rock-salt PuSb: calculated and measured properties

Volume. Calculations give 29.95 Å³/atom with mBEEF, 31.75 Å³/atom with BEEF-vdW, 30.65 Å³/atom with SevenNet-0 (machine-learned potential), 29.16 Å³/atom with DFT (PBEsol), 31.28 Å³/atom with r2SCAN meta-GGA, 30.58 Å³/atom with PET-OMat-S (machine-learned potential), 31.12 Å³/atom with optPBE-vdW, 31.62 Å³/atom with r2SCAN+rVV10, 31.83 Å³/atom with HSE06 hybrid DFT, 29.24 Å³/atom with TM, 30.71 Å³/atom with SevenNet-l3i5 (machine-learned potential), 28.21 Å³/atom with DFT-LDA, 31 Å³/atom with MACE-MPA-0 (machine-learned potential) and 29.59 Å³/atom with OFR2. In the lab it is 30.39 Å³/atom (diffraction).

Lattice constant a. Calculations give 6.156 Å with DFT (PBEsol). Experiment gives 6.24 Å (NaCl type).

Net moment. Calculations give 2.527 μB/atom with BEEF-vdW, 2.545 μB/atom with HSE12s, 2.505 μB/atom with optPBE-vdW, 2.512 μB/atom with mBEEF, 2.507 μB/atom with DFT (PBEsol), 0 μB/atom with r2SCAN+rVV10, 2.499 μB/atom with MGGAC, 2.498 μB/atom with DFT-LDA, 2.507 μB/atom with r2SCAN meta-GGA, 2.505 μB/atom with MS1, 2.511 μB/atom with WC, 2.518 μB/atom with mTASK, 2.5 μB/atom with optB88-vdW and 2.536 μB/atom with HSE06 hybrid DFT. Experiment gives 0.335 μB/atom (by magnetisation measurements) and 0.34 μB (saturation moment per atom, single crystal, 5 K, SQUID magnetization).

Formation energy. Calculations give -1.047 eV/atom with r2SCAN meta-GGA, -0.699 eV/atom with MACE-MPA-0 (machine-learned potential), -0.962 eV/atom with r2SCAN+rVV10, -0.775 eV/atom with optPBE-vdW, -0.695 eV/atom with MS1, -0.6 eV/atom with DFT-LDA, -0.857 eV/atom with OFR2, -0.815 eV/atom with TM and -0.713 eV/atom with DFT (PBEsol). In the lab it is -150 kJ/mol, or -0.77732 eV/atom (formation enthalpy, 298 K).

Bulk modulus. Calculations give 47.69 GPa with MACE-MPA-0 (machine-learned potential), 56 GPa with r2SCAN+rVV10, 65.41 GPa with DFT (PBEsol) and 69.12 GPa with DFT-LDA. Experiment gives 68 GPa.

Density. Calculations give 10.42 g/cm³ with DFT (PBEsol) and 9.61 g/cm³ with r2SCAN+rVV10. Measurements give 9.86 g/cm³ (fcc).